First-principles data

| Formula | Space group | System | Method | Remark | Result | measured |
|---|---|---|---|---|---|---|
| orthorhombic AlNi6Mg5 | Immm | - | GGA-PBEsol | - | density of states within about 0.4 eV of the Fermi energy 0.516 states/eV per atom | - |
| cubic IrMn2Cr | Fm-3m | - | r²SCAN | doubtful: the run may have ended in a false, metastable or unconverged electronic or spin state | E_form 0.09 eV/atom | - |
| tetragonal HfAgBaLiS4 | P-42c | - | optB88-vdW | doubtful: it includes the strain energy of another functional's geometry | E_form -1.71 eV/atom | - |
| triclinic C10H6S2 | P-1 | in the C10H6Se2 lattice | r2SCAN+D3(BJ) | - | me* 1.75 mₑ | - |
| SiO2 | P6322 | -1% uniaxial strain along [1-100] | HSE | - | V/N 15.8 A^3/atom | unstrained SiO2 (P3221): volume 12.54 Å³/atom (diffraction) |
| orthorhombic MoW5Nb | Fmm2 | under biaxial strain of +2.25% in the (001) plane | HSE03 | - | calculated electronic band gap 0.00 eV | - |
| chalcopyrite copper gallium telluride | I-42d | +1.5% axial strain in the [100] direction | PET-OMat-S (machine-learned potential) | - | V/N 28.3 A^3/atom | - |
| tetragonal PtRh2Sc3 | P4/mmm | -3% biaxial strain parallel to (001), zero out-of-plane strain | PET-OMAD-S (machine-learned potential) | - | E_strained − E_unstrained 28.95 meV/atom; mean in-plane stress (negative in compression) -10.01 GPa | - |
| C12H8O4S4 | C2221 | +2.4% biaxial strain in the (001) plane | TASK | - | calculated electronic band gap 2.08 eV | - |
| hexagonal tin ditelluride (SnTe2) | P63mc | -3% biaxial strain parallel to (0001), zero out-of-plane strain | rev-vdW-DF2 | - | E_strained − E_unstrained 17.94 meV/atom; mean in-plane stress (negative in compression) -3.238 GPa | - |
| triclinic Au6TiY | P1 | 50% unlike-species pairs, P1 ordering | r²SCAN | - | density of states within about 0.4 eV of the Fermi energy 0.497 states/eV per atom; ΔE vs. Pmm2 order 4.805 meV/atom | - |
| monoclinic Rh2Y5O12 | C2/m | external pressure of 8 GPa | r²SCAN | - | lattice parameter a 12.12 Å; b 5.785 Å; c 7.098 Å; ρ_calc 5.885 g cm⁻³; mean nearest-neighbour distance 2.090 Å; minimum first-shell coordination distance d_min of Y 2.249 Å | - |
| NbGeO4 | I-4 | - | r2SCAN+D3(BJ)-ATM | - | E_form -1.95 eV/atom | - |
| CaGaPb | P63/mmc | - | SevenNet-l3i5 (machine-learned potential) | without LO-TO splitting | ω_max(Γ) 177 cm^-1 | - |
| tetragonal ScCuTe2 | I-42d | - | r²SCAN | - | V/N 30.4 A^3/atom | - |
| hexagonal Pb2Al3MnY3 | P-62m | - | PBEsol+SOC | - | density of states within about 0.2 eV of the Fermi energy 0.695 states/eV per atom; largest atomic spin magnetic moment 2.085 μB; largest absolute orbital contribution to an atom's magnetic moment 0.044 μB | - |
| tetragonal Nb2TiCaO8 | I-4m2 | in the CaZrNb2O8 lattice | HSE | - | E_onset (α = 10 μm⁻¹) 4.008 eV; reflectance at 589 nm 13.51 %; real refractive index (589 nm) 2.162; optical extinction coefficient at a wavelength of 589 nm 0.000; real refractive index (193 nm) 2.537; optical extinction coefficient at a wavelength of 193 nm 0.745 | - |
| monoclinic VZrS3Se | Pm | - | BEEF-vdW | doubtful: it includes the strain energy of another functional's geometry | E_form -1.11 eV/atom | - |
| monoclinic In4Al2Ba3 | C2/m | external pressure of 3 GPa | HISS | - | V/N 29.9 A^3/atom | - |
| rhombohedral SbInF6 | R-3 | under biaxial strain of -1.5% in the (0001) plane | GGA-PBEsol | - | V/N 16.8 A^3/atom | - |
| tetragonal Rh2NpGe2 | I4/mmm | - | optB86b-vdW | - | density of states within about 0.2 eV of the Fermi energy 1.554 states/eV per atom; spin polarization around the Fermi energy 70.57 %; largest atomic spin magnetic moment 3.756 μB | - |
| monoclinic Sn8PdAgNi4 | C2/m | - | r²SCAN | - | V/N 19.4 A^3/atom | - |
| HfV | Pm-3m | spins up-up-down-down | OFR2 | - | calculated electronic band gap 0.00 eV | - |
| monoclinic Zn2SrBa3O6 | C2 | - | r²SCAN | - | average of the 4 shortest interatomic distances from the Zn site 2.048 Å | - |